DFT results

SnWO₅ [I4mm] was studied in SevenNet-l3i5 (machine-learned potential), where its cell volume per atom equals 19.3 Å³ per atom.
Cs₂MgH₂F₂ [I4/mmm] (+3% uniaxial strain along [001], other dimensions held) was studied in DFT (PBEsol), where its mean NN distance equals 2.296 angstrom, its distance from magnesium to the closest atom in its first coordination shell equals 1.965 angstrom and its distance from Mg to its farthest first-shell neighbor equals 2.104 angstrom.
Within PBE+D3(BJ), WReS₂Se₂ [P3m1] is found to have an electronic density of states near the Fermi level (within about 0.2 eV) of 0.492 states/eV per atom.
TiMoCo₄ [F4̄3m] was studied in LAK, where its electronic density of states near the Fermi level (within about 0.2 eV) equals 1.579 states/eV per atom.
GeC [P3m1] (-4.5% biaxial strain in the (0001) plane) was studied in DFT (PBEsol) (remark: without LO-TO splitting), where its highest optical phonon frequency at Γ equals 820 cm⁻¹.
Within DFT (PBE), ZrTi₂PtSi₄ [Pm] (+3% uniaxial strain along [010], other dimensions held) is found to have an electronic density of states near the Fermi level (within about 0.2 eV) of 0.466 states/eV per atom, a strain-induced change in total energy of 9.044 meV/atom and an applied uniaxial stress (σ > 0 for tension) of 6.141 GPa.
Within PBE0, SnPb₄SSe₄ [I4mm] (+1% uniaxial strain along [100]) is found to have a theoretical energy gap of 0.88 eV.
WAsF [P6̄m2] was studied in rev-vdW-DF2, where its electronic density of states near the Fermi level (within about 0.2 eV) equals 0.909 states/eV per atom.
ordered AlAs₀.₅Sb₀.₅ [P4̄m2] (P222 order) was studied in RPBE (remark: doubtful: it includes the strain energy of another functional's geometry), where its total-energy difference E − E(ordered P4̄m2) equals -0.010 meV/atom.
PbZrO₃ [P4mm] (+0.75% biaxial strain in the (001) plane) was studied in HSE06@PBE, where its theoretical energy gap equals 3.16 eV.
Within PW91, ordered Ta₀.₅Nb₀.₅N [Imm2] (-1% biaxial strain in the (100) plane) is found to have an electronic density of states near the Fermi level (within about 0.2 eV) of 0.071 states/eV per atom, a strain-induced change in total energy of 5.179 meV/atom and a mean in-plane stress σ_∥ (positive = tensile) of -7.645 GPa.
Within SCAN, CuAu-ordered GaAlAs2 [P-4m2] (+1% biaxial strain in the (001) plane) is found to have a cell volume per atom of 23.1 Å³ per atom.
Within MACE-MPA-0+D3(BJ) (machine-learned potential), AlNbC2 [P63mc] is found to have a K_0 of 136 GPa.
Experimentally, unstrained AlSb (F-43m) has a volume of 28.86 Å³/atom (diffraction). B3 AlSb (+3% biaxial strain in the (111) plane) was studied in PET-MAD-S 1.6+D3(BJ) (machine-learned potential), where its cell volume per atom equals 30.4 Å³ per atom.
Within DFT (PBE), Mo₂N [R3̄m] (+2.25% shear strain between [0001] and [1-100]) is found to have an electronic density of states near the Fermi level (within about 0.2 eV) of 0.559 states/eV per atom and an average band velocity magnitude at E_F of 4.196 10⁵ m/s.
Within EAM (force field), Ni₃Ag₂Cu [P3m1] is found to have a cell volume per atom of 13.6 Å³ per atom.
hcp Li (+1.2% biaxial strain in the (11-20) plane) was studied in MEAM (force field) (remark: without LO-TO splitting), where its highest optical phonon frequency at Γ equals 245 cm⁻¹.
Within DFT (PBE), InAlPAs [Pmm2] (at 2 GPa) is found to have a cell volume per atom of 24.1 Å³ per atom.
Within WC, AuO₂ [Fm3̄m] (remark: doubtful: it includes the strain energy of another functional's geometry) is found to have a heat of formation of 0.42 eV atom⁻¹.
AuCu₃Sn₄ [P2/m] (+0.5% biaxial strain in the (001) plane) was studied in DFT (PBEsol), where its cell parameter a equals 5.144 angstrom, its b-axis length equals 4.209 angstrom, its c equals 7.183 angstrom, its ρ equals 9.210 g/cm3, its mean NN distance equals 2.619 angstrom and its distance from gold to the closest atom in its first coordination shell equals 2.572 angstrom.
Within CHGNet 0.3.0 (machine-learned potential), ordered Si₀.₅Ge₀.₅C₇ [Imm2] (+1.5% biaxial strain in the (100) plane) is found to have a cell volume per atom of 7.0 Å³ per atom.
Na2TaNbO6 [Pmm2] (at 3 GPa) was studied in r2SCAN meta-GGA, where its cell volume per atom equals 12.2 Å³ per atom.
Mn₄InAlB₄ [Cmmm] (+2.25% shear strain between [001] and [100]) was studied in r2SCAN meta-GGA, where its electronic density of states near the Fermi level (within about 0.2 eV) equals 0.639 states/eV per atom, its spin polarization near E_F equals -26.35 % and its maximum atom-resolved spin moment equals 1.707 Bohr magnetons.
Experiment gives MgO (rocksalt, Fm-3m) a highest zone-centre phonon of 396 cm⁻¹ (single crystal, 300 K, infrared spectroscopic ellipsometry). wurtzite MgO [P6₃mc] was studied in DFT (PBE) (remark: without LO-TO splitting), where its highest optical phonon frequency at Γ equals 522 cm⁻¹.